Calculated properties

HSE06 run on Cu3AsS4 [I-42m] finished: computed minimum direct band gap = 1.26 eV, volumetric mass density = 4.43 g cm⁻³; vs measured: band gap = 1.2 eV, density = 4.4 g/cm³ (luzonite, specific gravity of mineral)
HSE06 run on CaBiBr2 [P-3m1] finished: computed minimum direct band gap = 0.73 eV
HSE06+D3 run on BaBiO₂Cl [Cmcm, No. 63] finished: computed minimum direct band gap = 4.45 eV, volumetric mass density = 6.57 g cm⁻³, energy above the convex hull of competing phases = -62 meV/atom; vs measured: band gap = 3.71 eV (powder, UV-vis diffuse reflectance)
r2SCAN run on MgZrF₆ [Fm3̄m, No. 225] finished: computed minimum direct band gap = 7.60 eV
r2SCAN run on CaSbO₂Cl [Cmcm, No. 63] finished: computed minimum direct band gap = 3.91 eV
HSE06 run on Cs₂Li₂Al₃Cl₁₃ [P1, No. 1] finished: computed minimum direct band gap = 6.70 eV
r2SCAN run on ScNiAs [F4̄3m, No. 216] finished: computed minimum direct band gap = 1.36 eV
HSE06 run on CsRbS [P4/nmm] finished: computed minimum direct band gap = 3.16 eV
PBE0 run on LiBF4 [Cc] finished: computed minimum direct band gap = 11.24 eV, volumetric mass density = 1.87 g cm⁻³, energy above the convex hull of competing phases = -90 meV/atom; vs measured: LiBF4 (orthorhombic): density = 1.967 g/cm³
r2SCAN run on Na2Li3Si2H13 [P321] finished: computed minimum direct band gap = 2.54 eV
r2SCAN run on Na2CaO2 [Pnma] finished: computed minimum direct band gap = 2.89 eV
r2SCAN run on SrP₂O₆ [C2, No. 5] finished: computed minimum direct band gap = 5.94 eV
HSE06 run on SrCrO₂ [P4/mmm, No. 123] finished: computed minimum direct band gap = 2.54 eV, volumetric mass density = 5.24 g cm⁻³
PBE0 run on RbF₂ [I4/mmm, No. 139] finished: computed minimum direct band gap = 5.32 eV, volumetric mass density = 3.36 g cm⁻³, energy above the convex hull of competing phases = -42 meV/atom
HSE06 run on Pr₂MgO₄ [Pbam, No. 55] (remark: 4f levels left out) finished: computed minimum direct band gap = 3.71 eV
HSE06 run on ordered Ge₀.₅Si₀.₅S₂ [I222, No. 23] finished: computed minimum direct band gap = 3.50 eV